Simulation summary

According to PET-OMAD-S (machine-learned potential), ScTiP2 in I41/amd has a c44 of 42.01 GPa, a ν_H of 0.254, a longitudinal sound velocity v_l (polycrystalline) of 7.242 km/s, a speed of sound (shear waves, polycrystal) of 4.160 km/s and a Debye temperature from elastic wave velocities of 542.6 K.
According to DFT (PBEsol), Sr2AlBiO6 in I4/m (remark: doubtful) has a hole effective mass m_h* harmonically averaged over directions of 1.652 mₑ.
At the r2SCAN+rVV10+SOC level, Ge2P2Te5 in P-3m1 shows a formation energy of 0.11 eV per atom.
At the HSE06 hybrid DFT level, Y3PtZn2 in P-3m1 (using the Sc3PtZn2 cell parameters) shows a calculated VBM–CBM gap of 0.00 eV.
At the r2SCAN meta-GGA level, Sr2ZnCd3Al2Si2 in C2 shows an average volume per atom of 22.3 Å3/atom.
At the PET-OMat-S (machine-learned potential) level, BaCu2HfS4 in I222 (-1.2% axial strain in the [100] direction) shows an average volume per atom of 24.4 Å3/atom.
At the HSE06 hybrid DFT level, YMgPt2Sb2 in P-4m2 shows a density of states N(E) averaged over approximately E_F ± 0.4 eV of 0.293 states/eV per atom.
At the r2SCAN meta-GGA level, WMoGe2Si2 in Amm2 shows a density of states N(E) averaged over approximately E_F ± 0.2 eV of 0.095 states/eV per atom, a Drude plasma energy ħω_p averaged over directions of 2.344 eV and an orientationally averaged ρλ figure of merit of 55.02 10⁻¹⁶ Ω m².
According to r2SCAN meta-GGA, AlMoPt6 in P4/mmm has an electron-phonon resistivity at 300 K of 42.1 μΩ cm.
According to DFT (PBEsol), ZrVNi2Ge4 in P4mm (using the ZrTiNi2Ge4 cell parameters) has a net magnetization of 0.12 Bohr magnetons per atom.
At the r2SCAN meta-GGA level, Ba2SrNAs in P4/mmm shows a formation energy of -0.97 eV per atom.
At the r2SCAN meta-GGA level, TiPdGe in F-43m (remark: doubtful) shows an average high-frequency dielectric constant of 20.07 and a mean long-wavelength refractive index of 4.480.
At the DFT (PBEsol) level, Au2Mg3 in R-3m shows a density of states N(E) averaged over approximately E_F ± 0.2 eV of 0.399 states/eV per atom, a c11 of 47.29 GPa, a c12 of 41.95 GPa, a c13 of 59.13 GPa, a c33 of 114.7 GPa and a c44 of 19.46 GPa.
At the PET-OMAD-S (machine-learned potential) level, alpha-cristobalite SiO2 in P43212 shows a c44 of 67.70 GPa, a ν_H of -0.286, a longitudinal sound velocity v_l (polycrystalline) of 5.233 km/s, a speed of sound (shear waves, polycrystal) of 4.091 km/s and a Debye temperature from elastic wave velocities of 528.2 K. When SiO2 (P43212) is measured, the C44 is 67.2 GPa (Brillouin scattering), the Poisson's ratio is -0.166 (α-cristobalite, 298 K, isotropic aggregate average from single-crystal elastic constants) and the Debye temperature is 475 K (α-cristobalite, calorimetric, low-temperature limit, approximate). When SiO2 (amorphous) is measured, the longitudinal speed of sound is 5.96 km/s (typical value for silica optical fibre) and the transverse speed of sound is 3764 m/s (293 K).
According to r2SCAN meta-GGA, Y2AgGe in Amm2 has a formation energy of -0.68 eV per atom.
At the DFT (PBEsol) level, VWCuPt in Pmmm shows an electron-phonon resistivity at 300 K of 34.0 μΩ cm.